DFT results

| Formula | Symmetry | Method | Poisson's ratio (Hill average) | Longitudinal speed of sound in a polycrystal [km/s] | Transverse speed of sound in a polycrystal [km/s] | Elastic Debye temperature [K] | experiment |
|---|---|---|---|---|---|---|---|
| rock-salt lead monoselenide | Fm-3m, no. 225 | PET-OMAD-S (machine-learned potential) | 0.303 | 3.028 | 1.609 | 175.4 | Poisson's ratio 0.291 (isotropic average of measured elastic constants), longitudinal speed of sound 3200 m/s (300 K, ultrasonic pulse-echo), transverse speed of sound 1750 m/s, or 1.75 km/s (300 K, ultrasonic pulse-echo), Debye temperature 138 K (200 K, calorimetric) |